Simulation summary

LDA gives KSnH (Ama2) a transverse speed of sound in a polycrystal of 1.724 km/s and an elastic Debye temperature of 195.3 K.
r²SCAN predicts that Ag$_2$CaSe$_4$Sn (I-4) (remark: doubtful) has a hole mass (harmonic mean over directions) of 0.816 m_e.
optB86b-vdW gives Y2ZnGeO6 (R3) a formation energy of -2.78 eV per atom.
LDA gives In$_7$NSb$_6$ (R3m) a density of states within about 0.4 eV of the Fermi level of 0.162 states/eV per atom.
GGA-PBEsol predicts that IrMgP (P-6m2) has a resistivity times mean free path, ρλ (in the basal plane) of 7.777 10⁻¹⁶ Ω m², a resistivity times mean free path, ρλ (along c) of 15.67 10⁻¹⁶ Ω m², a Poisson's ratio (Hill average) of 0.372, a longitudinal speed of sound in a polycrystal of 4.443 km/s, a transverse speed of sound in a polycrystal of 2.008 km/s and an elastic Debye temperature of 264.9 K.
HSE predicts that HfIn$_2$O$_6$Zn (R3) (in the ZnIn$_2$GeO$_6$ lattice) has a theoretical band gap of 4.14 eV.
HSE predicts that MgO$_6$Sn$_2$W (R3) (remark: doubtful) has a formation energy of -1.82 eV per atom.
HISS gives IrTe$_2$Tl (P-3m1) a lowest optical phonon at the zone centre (negative if imaginary) of 33.53 cm⁻¹.
GGA-PBEsol gives ordered Mg$_{0.2}$Cd$_{0.8}$Se$_{0.2}$Te$_{0.8}$ (R3m) a hole mass (harmonic mean over directions) of 0.192 m_e.
GGA-PBEsol gives C$_3$Hf$_3$Ti$_2$W (P3m1) a bulk modulus of 161 GPa.
GGA-PBEsol gives Au$_2$GeSe$_2$Te$_2$Zn (P1) (remark: doubtful) a static dielectric constant of 15.9.
MACE-MPA-0 (machine-learned potential) gives CrNa$_2$S$_4$Ti (P2/m) a lowest optical phonon at the zone centre (negative if imaginary) of 82.29 cm⁻¹.
r²SCAN gives B20 MnSi (P2$_1$3) a density of 5.830 g/cm³, a mean distance to the nearest neighbour of 2.319 Å, a lattice constant a of 4.556 Å and a mean distance from the Mn site to its 13 nearest neighbours of 2.607 Å. Measurements on it find a density of 5.815 g/cm³ (FeSi type) and a = 4.56 Å (B20, 298 K).
PET-MAD-S 1.6+D3(BJ) (machine-learned potential) gives two-layer pseudowollastonite (CaO$_3$Si) (C2/c) a volume of 13.1 Å³ per atom. In experiments on CaO3Si (C2/c), the volume is 13.27 Å³/atom (diffraction).
HISS predicts that IrNiPb$_4$ (P4/mmm) (remark: without LO-TO splitting) has a highest zone-center phonon of 131 cm⁻¹.
r²SCAN gives Au$_2$GeMnS$_4$ (I-4) (in the Ag$_2$MnGeS$_4$ lattice) a highest zone-centre vibration of the computed cell of 366.8 cm⁻¹ and a largest spin moment on one atom of 4.320 μB.
r²SCAN gives YVO4 (I41/amd) a shear modulus (Hill average) of 53.35 GPa, a Young's modulus (Hill average) of 142.1 GPa, an elastic constant C11 of 254.4 GPa, an elastic constant C12 of 50.46 GPa, an elastic constant C13 of 88.60 GPa and an elastic constant C33 of 318.8 GPa. Measurements on YVO4 (I41/amd) find a Young's modulus of 133 GPa, a C11 of 244.5 GPa (zircon, 300 K, ultrasonic), a C12 of 48.9 GPa, a C13 of 81.2 GPa and a C33 of 313.7 GPa (zircon, 300 K, ultrasonic).
HLE16 predicts that ordered MgPbSe$_{0.5}$Te$_{1.5}$ (P-4m2) has a theoretical band gap of 2.11 eV.
HSE predicts that Ru2NiAl3 (Cmmm) has a lowest optical phonon at the zone centre (negative if imaginary) of 165.3 cm⁻¹.
HISS predicts that Al$_4$LuS$_8$Sc (C2/m) (in the LuScIn$_4$S$_8$ lattice) has a density of states within about 0.4 eV of the Fermi level of 0.303 states/eV per atom.
r²SCAN gives Be$_4$OTe$_3$ (P-43m) a formation energy of -0.66 eV per atom.
rVV10 gives O$_8$Pb$_5$Sn (P-1) a shear modulus (Hill average) of 18.61 GPa, a Young's modulus (Hill average) of 46.37 GPa, a highest zone-centre vibration of the computed cell of 606.4 cm⁻¹, an energy of mixing from Sn3O4 and Pb3O4 in the P21/c structure of -88.28 meV/atom and a Poisson's ratio (Hill average) of 0.246.
TASK gives AsBa$_2$I$_2$SbSr$_2$ (P2/m) (remark: doubtful) an electron effective mass of 0.46 electron masses.
SevenNet-0+D3(BJ) (machine-learned potential) gives PbCd3SeS3 (Cm) a transverse speed of sound in a polycrystal of 1.224 km/s and an elastic Debye temperature of 136.0 K.